DFT results

When monoclinic Fe4ZnGa in C2/m is calculated with HSE06, the theoretical bandgap energy is 0.0 eV.
When CsCoF3 in P63/mmc is calculated with LDA, the theoretical bandgap energy is 0.0 eV.
We ran HSE06 on Ti3CuPt2 in P4/mmm and found that its theoretical bandgap energy is 0.0 eV.
We ran MS2 on trigonal Pt7Cu2 in P-31m and found that its theoretical bandgap energy is 0.0 eV.
When rock salt PbPo(110) surface (film 13.9 angstroms in thickness) is calculated with HSE06, the theoretical bandgap energy is 0.8 eV.
We ran HISS on tetragonal YGa6(101) surface in P4/nbm (film 9.2 angstroms in thickness) and found that its theoretical bandgap energy is 0.0 eV.
We ran r2SCAN on the (001) surface of EuH2 in Pnma (13.8 Å film) and found that its theoretical bandgap energy is 0.2 eV. Experiment gives bulk EuH2 (Pnma) a band gap of 1.85 eV (optical absorption).
When tetragonal MoNi2(001) surface in I4/mmm (film 16.1 angstroms in thickness) is calculated with LDA, the theoretical bandgap energy is 0.0 eV.
We ran r2SCAN on cubic Mn3Co(110) surface in Fm-3m (film 6.0 angstroms in thickness) and found that its theoretical bandgap energy is 0.0 eV.
When the (100) surface of Na4LiI5 in Immm (8.9 Å film) is calculated with HSE12, the theoretical bandgap energy is 4.6 eV.
When tetragonal Ba5AuAg4(110) surface in P4/mmm (film 11.3 angstroms in thickness) is calculated with mBEEF, the theoretical bandgap energy is 0.0 eV.
When orthorhombic Ge2Si2C(100) surface in Imm2 (film 7.1 angstroms in thickness) is calculated with AM05, the theoretical bandgap energy is 0.0 eV.
We ran HSEsol on rhombohedral CoAuSn4 in R-3m and found that its theoretical bandgap energy is 0.0 eV.
When LiSr4Ta2NbO12 in I4/mmm is calculated with mBEEF, the theoretical bandgap energy is 3.0 eV.
We ran r2SCAN on tetragonal RhNi3Al4 in P4/mmm and found that its theoretical bandgap energy is 0.0 eV.
When monoclinic Fe2Co3Ga in C2/m is calculated with r2SCAN, the theoretical bandgap energy is 0.0 eV.